DFT results

In experiments on unstrained LiO (P63/mmc), a = 3.142, c = 7.65 Å (experimental geometry quoted from Föppl) and the density is 2.31 g/cm³. Calculations on Föppl-structure lithium peroxide (-0.8% biaxial strain in the (0001) plane) with r²SCAN yield a unit-cell edge length a of 3.080 Å, a unit-cell parameter c of 7.590 Å, a volumetric mass density of 2.443 g cm⁻³, a mean NN distance of 1.780 Å, a shortest O–neighbor distance in the first coordination shell of 1.537 Å and a longest O bond length in the first coordination shell of 1.537 Å.
With r²SCAN, we obtain for PdAuZn [I4mm] (+1.5% biaxial strain in the (001) plane) a unit-cell edge length a of 2.989 Å, a unit-cell parameter c of 10.20 Å, a volumetric mass density of 13.43 g cm⁻³, a mean NN distance of 2.620 Å, a shortest Pd–neighbor distance in the first coordination shell of 2.582 Å and a longest Pd bond length in the first coordination shell of 2.989 Å.